Calculated properties

Crystal & Space group & System & Theory & Remark & Result & experiment \\
\hline
LiCuGa$_2$Se$_4$ & I$\bar{4}$2m & Zn$_\text{Ga}$, sublattice concentration 1/10 & DFT-HSE06 & - & calculated maximum bandgap in the neighbourhood of the Fermi energy 1.647 eV; calculated energy gap between occupied and unoccupied states 0.000 eV & - \\
RbMg$_4$Bi$_3$ & P4/mmm & Na$_\text{Rb}$, sublattice concentration 1/4 & DFT-HSE06 & - & calculated maximum bandgap in the neighbourhood of the Fermi energy 0.799 eV; calculated energy gap between occupied and unoccupied states 0.799 eV & - \\
CdHgSeTe & P1 & P$_\text{Te}$ (site 2 of 3), sublattice concentration 1/9 & DFT-HSE06 & - & calculated maximum bandgap in the neighbourhood of the Fermi energy 0.458 eV; calculated energy gap between occupied and unoccupied states 0.000 eV & - \\
In$_4$P$_3$Sb & P1 & V$_\text{In}^{×}$ (site 1 of 4), calculated in a cell of 32 atoms & evGW0@r2SCAN & doubtful & calculated maximum bandgap in the neighbourhood of the Fermi energy 0.283 eV; calculated energy gap between occupied and unoccupied states 0.283 eV & - \\
Rb$_2$CaZn$_2$Se$_4$ & C2/m & Zn$_\text{i}^{×}$, calculated in a cell of 36 atoms & DSH & - & calculated maximum bandgap in the neighbourhood of the Fermi energy 2.525 eV; calculated energy gap between occupied and unoccupied states 2.525 eV & - \\
Sc12Al4PO23 & P1 & - & DFT-PBEsol & - & calculated maximum bandgap in the neighbourhood of the Fermi energy 2.012 eV; calculated energy gap between occupied and unoccupied states 0.485 eV & - \\
B2 potassium fluoride & - & O$_\text{F}$, sublattice concentration 1/16 & ωB97X & - & calculated maximum bandgap in the neighbourhood of the Fermi energy 5.225 eV; calculated energy gap between occupied and unoccupied states 4.550 eV; net spin magnetic moment per cell 1 Bohr magnetons; highest spin moment of any atom 0.772 Bohr magnetons & undoped KF (NaCl structure, Fm-3m): band gap 11.0 eV (approximate value) \\
Mg$_4$AlNbO$_8$ & F$\bar{4}$3m & V$_\text{Mg}^{×}$, calculated in a cell of 56 atoms & RS-DDH & - & calculated maximum bandgap in the neighbourhood of the Fermi energy 4.018 eV; calculated energy gap between occupied and unoccupied states 1.544 eV; net spin magnetic moment per cell 2 Bohr magnetons; highest spin moment of any atom 0.542 Bohr magnetons & - \\
NaAuO$_2$ (sodium aurate) & P2$_1$/m & O$_\text{i}^{×}$, calculated in a cell of 32 atoms & DFT-PBEsol & - & calculated maximum bandgap in the neighbourhood of the Fermi energy 1.168 eV; calculated energy gap between occupied and unoccupied states 1.168 eV & - \\
TeO$_2$ (tellurium(IV) oxide) & Ima2 & N$_\text{O}$ (site 2 of 3), sublattice concentration 1/32 & DFT-HSE06 & - & calculated maximum bandgap in the neighbourhood of the Fermi energy 2.032 eV; calculated energy gap between occupied and unoccupied states 1.145 eV; net spin magnetic moment per cell 1 Bohr magnetons; highest spin moment of any atom 0.207 Bohr magnetons & undoped TeO2 (P41212): band gap 3.58 eV (powder, 295 K, diffuse reflectance) \\
Zn2InPN4 & Pmn21 & Hg substituting for In, 1 in 4 & DD-r2SCANH & - & calculated maximum bandgap in the neighbourhood of the Fermi energy 2.115 eV; calculated energy gap between occupied and unoccupied states 0.413 eV; net spin magnetic moment per cell 1 Bohr magnetons; highest spin moment of any atom 0.359 Bohr magnetons & - \\
ilmenite-type magnesium metagermanate & - & Nb$_\text{Ge}$, sublattice concentration 1/8 & CAM-B3LYP & doubtful & calculated maximum bandgap in the neighbourhood of the Fermi energy 5.081 eV & undoped MgGeO3 (Pbca): optical gap 5.68 eV (polycrystal, 295 K, diffuse reflectance) \\